According to RPBE, V₃Hf₂N₅ in No. 166 (remark: doubtful: it includes the strain energy of another functional's geometry) has a formation energy of -1.20 eV/atom. According to HSEsol, antimony(III) telluride (Sb₂Te₃) in No. 166 (+2% (0001) biaxial strain, out-of-plane dimension fixed) (remark: doubtful: the step to a band edge, which was taken from another method's bands, may not hold here) has a calculated band gap of 0.00 eV. When unstrained Sb2Te3 (layered quintuple-layer structure, R-3m) is measured, the band gap is 0.2 eV (scanning tunneling spectroscopy). At the DFT-PBE level, Ta₂CN in No. 156 (-3% (0001) biaxial strain, out-of-plane dimension fixed) shows a density of states within about 0.2 eV of the Fermi level of 0.545 states/eV per atom, a mean Fermi velocity of 3.757 10⁵ m/s, an energy relative to the unstrained cell of 36.58 meV/atom and a mean in-plane stress, positive in tension of -15.16 GPa. According to PBE+U, Cr₄HgO₇ in No. 15 has a magnetic moment of 1.00 μB/atom.